crystal & symmetry & case & method & remark & net magnetic moment [μB/atom] & lab value \\
\hline
KCrTeO$_6$ & P312 & under 5 GPa & PBEsol0 & - & 0.11 & - \\
potassium sodium samarium chloride (K$_2$NaSmCl$_6$) & Fm$\bar{3}$m & - & SCAN+rVV10 & - & 0.50 & - \\
magnesium vanadium oxide (MgVO$_2$) & C2/m & - & Hartree-Fock & - & 0.00 & - \\
intermetallic Ru$_2$Ir$_3$Co & Amm2 & -1% [100] uniaxial strain & DFT (LDA) & - & 0.09 & - \\
Co2Ag2Rh3 & Cm & - & HSEsol & doubtful: the cell isn't fully relaxed & 1.05 & - \\
intermetallic CrMn$_2$Cu & Fm$\bar{3}$m & - & LDA (VWN) & doubtful & 0.88 & - \\
iron nickel germanide (FeNi$_6$Ge) & P4/mmm & +0.8% [001] uniaxial strain & SCAN & - & 0.79 & - \\
FePd6Mn & P4/mmm & - & OFR2 & - & 1.11 & - \\
intermetallic PtNi$_4$ & I4/m & biaxial ε$_∥$ = +2.4%, (001) plane & v2-sregTM & - & 0.63 & - \\
BaCo2F6 & P-31m & - & rSCAN & - & 0.67 & - \\
L10 NiPt & P4/mmm & - & DFT (LDA) & - & 0.37 & Ni0.5Pt0.5 (alloy, Fm-3m): saturation moment per atom 0.22 μB (average moment per atom) \\
Pb3FeNb2O9 & P-3m1 & - & AM05 & - & 0.27 & - \\
intermetallic Sc$_6$TiV$_3$Ag$_2$ & I4mm & - & DFT (r2SCAN) & not the ground state; doubtful & 0.64 & - \\
epsilon-Co$_3$N & - & magnetic moments reversed on every other (0001) plane & v2-sregTM & - & 0.00 & - \\
Mo2VSe2Te4 & P3m1 & +2% biaxial strain in the (0001) plane, other dimensions held & revTPSS & - & 0.12 & - \\
strontium osmium iron oxide (SrOsFeO$_6$) & P$\bar{3}$1m & - & DFT (PBEsol) & not the ground state; doubtful & 0.30 & - \\
Sc3RhCo2 & I4/mmm & at 1.5 GPa & DFT (r2SCAN) & - & 0.12 & - \\
intermetallic MnPt$_2$Al & Cmmm & under biaxial strain of +3% in the (010) plane, other dimensions fixed & DFT (r2SCAN) & not the ground state & 1.14 & - \\
magnesium manganese oxide (Mg$_7$MnO$_8$) & P4/mmm & +0.5% [110] uniaxial strain & DFT (r2SCAN) & - & 0.31 & - \\
rubidium sodium rhodium fluoride (RbNaRhF$_6$) & P312 & - & WC & - & 0.11 & - \\
cesium iridium fluoride (Cs$_2$IrF$_6$) & Fm$\bar{3}$m & biaxial ε$_∥$ = +2%, (111) plane & DFT (r2SCAN) & - & 0.11 & - \\
intermetallic Sc$_5$MnPd$_4$ & P4/mmm & - & LDA (VWN) & - & 0.22 & - \\
barium cerium gold telluride (BaCeAuTe$_3$) & Cmcm & - & hybrid DFT (HSE06) & - & 0.17 & - \\
magnesium scandium manganese sulfide (Mg$_2$Sc$_3$MnS$_8$) & R$\bar{3}$m & - & DFT (LDA) & doubtful: the smearing may have much effect on the result & 0.29 & - \\
intermetallic HfFe$_2$Al & Fm$\bar{3}$m & -2% [110] uniaxial strain & PBEsol+SOC & - & 0.22 & - \\
intermetallic Co$_3$Pt$_3$Cu & Cm & under +4.5% shear between [001] and [010] & DFT (PBEsol) & - & 0.91 & - \\
Mn$_3$FeB$_3$C & Pm & - & HISS & - & 1.38 & - \\
intermetallic VRuFeIn & F$\bar{4}$3m & same cell size and shape as TaRuFeIn & LAK & doubtful & 0.50 & - \\
intermetallic FeCo$_2$Ni & P2/m & - & r2SCAN+SOC & - & 1.74 & - \\
nickel silver manganese oxide (NiAg$_2$Mn$_2$O$_6$) & R3 & under 2 GPa & rMS-RPBEl & - & 0.18 & - \\
SrReTeO$_6$ & P312 & - & LDA+U & - & 0.12 & - \\
Ca2RuPtO6 & C2/m & - & DFT (r2SCAN) & doubtful & 0.20 & - \\